PET-OMAD-S (machine-learned potential) predicts that a sheet of PbBr2 has a min. optical phonon freq. at Γ (imag. as negative) of 66.27 cm^-1.
DFT (PBE) predicts that cubic FeLaO3 [Pm-3m] (at 2 GPa) has a magnetization M of 0.6 μB per atom. In experiments on FeLaO3 (orthorhombic perovskite, Pnma) at ambient pressure, the saturation moment per atom is 0.0088 μB (single crystal, in a saturating field, weak ferromagnetic moment of canted antiferromagnet, bulk).
MACE-MPA-0 (machine-learned potential) gives Pt2Co2GeSi3 [Pm] a V/N of 14 A^3/atom.
DFT (PBE) predicts that TlAl3Mg10 [Cm] has a heat of formation of 0.0 eV atom⁻¹.
GLLB-SC gives 2H-MoTe2 [P63/mmc] (+1.5% biaxial strain in the (0001) plane) a reciprocal of the direction-averaged inverse hole effective mass of 1.312 m_e.
PBE+D3 predicts that β-K2CO3 [C2/c] has a computed band gap of 4.1 eV.
DFT (PBEsol) predicts that a 2D form of FeSe (+1% biaxial strain in its plane) (remark: doubtful) has a mean nearest-neighbour distance of 2.279 angstrom, a geometric thickness (center to center of the outermost atoms) of 2.724 angstrom, a smallest first-neighbour distance of iron of 2.279 angstrom and a maximum distance from Fe to its first-shell neighbors of 2.584 angstrom.
MACE-MPA-0 (machine-learned potential) gives Sn3Pb2Si [P3m1] a G_VRH of 10.61 GPa, a VRH-averaged elastic modulus E of 28.99 GPa, an elastic constant C11 of 52.24 GPa, an elastic constant C12 of 29.12 GPa, an elastic constant C13 of 26.83 GPa and an elastic constant C33 of 54.51 GPa.
DFT (PBE) predicts that zinc-blende SiGe has a computed direct gap E_g,dir of 1.368 eV.
DFT (PBEsol) gives rock-salt MgS [Fm-3m] (+2% biaxial strain in the (001) plane, other dimensions held) a reciprocal of the direction-averaged inverse hole effective mass of 0.482 m_e, an E_strained − E_unstrained of 7.687 meV per atom and a mean in-plane stress σ_∥ (positive = tensile) of 3.433 GPa.
DFT-LDA gives HfTaV4N6 [P3m1] (-0.8% biaxial strain in the (10-10) plane) a density of states N(E) averaged over approximately E_F ± 0.4 eV of 0.665 states/eV per atom, an E_strained − E_unstrained of 2.103 meV per atom and a mean in-plane stress σ_∥ (positive = tensile) of -4.518 GPa.
DFT-LDA gives NbIr2RuO8 [Cmmm] a heat of formation of -1.7 eV atom⁻¹.
DFT (PBE) predicts that VLiOS [P3m1] has a V/N of 12 A^3/atom.
DFT-LDA predicts that ilmenite-type MnGeO3 [R-3] (-2.4% uniaxial strain along [0001]) has a largest single-site spin moment (m_max) of 4.331 μ_B. In experiments on unstrained MnGeO3 (R-3), the ordered moment is 4.6 μB (for Mn, 4.2 K, time-of-flight neutron powder diffraction).
DFT (PBE) predicts that LuNi2B2C [I4/mmm] (+0.5% biaxial strain in the (110) plane) has an ε_zz (z normal to the (110) plane) of -0.296 %.
DFT (PBEsol) predicts that MoTi2N3 [Immm] has a heat of formation of -1.4 eV atom⁻¹.
DFT-LDA gives SnTiS4 [P2/m] (at 4 GPa) a density of states N(E) averaged over approximately E_F ± 0.2 eV of 0.186 states/eV per atom.
MACE-MPA-0 (machine-learned potential) gives CuLiO [Cmme] a bulk modulus B_0 of 71 GPa.
CHGNet 0.3.0 (machine-learned potential) gives Ta3SiC4 [P-43m] (+1% uniaxial strain along [001]) a V/N of 13 A^3/atom.
DFT (PBEsol) gives diamond-cubic Ge [Fd-3m] a density of states N(E) averaged over approximately E_F ± 0.2 eV of 0.018 states/eV per atom, a G_VRH of 47.92 GPa, a VRH-averaged elastic modulus E of 116.2 GPa, an elastic constant C11 of 114.5 GPa, an elastic constant C12 of 43.82 GPa and an elastic constant C44 of 58.77 GPa. As measured, it has a shear modulus of 52 GPa (300 K, sqrt(C44(C11-C12)/2) from single-crystal constants), a Young's modulus of 132 GPa, a C11 of 128.9 GPa (cubic, single crystal), a C12 of 48.26 GPa (diamond, single crystal, 298 K) and a C44 of 67.1 GPa (diamond structure).
PBEsol+U gives Ti2LiO4 spinel (+4.5% biaxial strain in the (001) plane) a computed band gap of 0.0 eV.
PBE+SOC predicts that Sr [Im-3m] has a density of states N(E) averaged over approximately E_F ± 0.2 eV of 1.160 states/eV per atom.
DFT (PBEsol) predicts that Co7Ti4Ge3Si3 [R3m] (-3% biaxial strain in the (0001) plane) has an E_strained − E_unstrained of 32.13 meV per atom and a mean in-plane stress σ_∥ (positive = tensile) of -14.58 GPa.
PET-OMat-S (machine-learned potential) gives AlGaPN [Pmm2] a heat of formation of -0.5 eV atom⁻¹.
DFT (PBEsol) gives TiO2-II [Pbcn] (+1% uniaxial strain along [001], other dimensions held) (remark: without LO-TO splitting) a highest optical phonon frequency at Γ of 797 cm^-1. Measurements on unstrained TiO2 (rutile, P42/mnm) find a highest zone-centre phonon of 826 cm⁻¹ (Raman-active B2g mode).
DFT (PBEsol) predicts that a sheet of SnSSe (remark: doubtful) has an E_vac − E_VBM of 5.9 eV.
DFT (PBEsol) predicts that InScYN3 [I4mm] (-2% biaxial strain in the (100) plane) has a V/N of 13 A^3/atom.
MACE-MPA-0 (machine-learned potential) gives MnFe3 [Pm-3m] a min. optical phonon freq. at Γ (imag. as negative) of 131.2 cm^-1.
WC predicts that VTa3O10 [Amm2] (remark: doubtful) has a reciprocal of the direction-averaged inverse hole effective mass of 4.130 m_e.
DFT-LDA gives Sn2AuAg5 [Amm2] a density of states N(E) averaged over approximately E_F ± 0.2 eV of 0.270 states/eV per atom.
DFT (PBEsol) gives InAlSb2 [P-4m2] (-0.75% biaxial strain in the (001) plane) (remark: without LO-TO splitting) a highest optical phonon frequency at Γ of 313 cm^-1.
rVV10 gives MoW3Te8 [P-6m2] a G_VRH of 28.30 GPa, a VRH-averaged elastic modulus E of 68.93 GPa, an elastic constant C11 of 119.3 GPa, an elastic constant C12 of 27.55 GPa and an elastic constant C13 of 14.24 GPa.